Simulation summary

According to r²SCAN, Mo2AlSi3 (C2) has a volume of 14 Å³ per atom.
According to r²SCAN, Ca3Pt2 (R-3) has a net moment of 0.0 μB per atom.
According to r²SCAN, Ti2CsF9 (Imma) has a net moment of 0.0 μB per atom.
At the HSE06 level, lead metavanadate (C2/m) shows a calculated band gap of 3.4 eV. When PbV2O6 (Pnma) is measured, the band gap is 2.6 eV.
At the r²SCAN level, ReMnBr2Cl4 (C2) shows a magnetisation μ0M in r2SCAN of 0.00 T.
According to r2SCAN+rVV10, FeCs5O4 (Cmc21) has a density of 4.88 g/cm³ and a cohesive energy of 3.49 eV/atom.
According to r2SCANh, SnRb4O4 (P-1) has a calculated band gap of 3.6 eV.
At the r²SCAN level, KFe2P2 (I4/mmm) shows a largest atomic moment of 2.45 μB, a magnetisation of 0.00 T, a size of the spin polarisation at Fermi level of 0.0 % and a lead of parallel spins over the best other order of -203.7 meV per magnetic atom.
According to r2SCAN+rVV10, double perovskite ReCrCa2O6 has a volume of 11 Å³ per atom.
According to PBEsol+DMFT at 600 K, Ru2SrO6 (P-31m) (double counting: following, kelvin: 600) has a magnetic ions' share of the states at the poorer edge of the gap by DMFT, taken as 0 if there is no gap or a wide band sets it of 0.0 %.
According to r²SCAN, MnNa2Se3 (C2/m) has a largest atomic moment of 3.31 μB, a magnetisation of 0.00 T and a lead of parallel spins over the best other order of -5 meV per magnetic atom.
At the PBE level, ReB (Cmcm) shows a density of 16.02 g/cm³, a cohesive energy of 7.12 eV/atom and a states at Fermi level of 0.49 per eV per atom.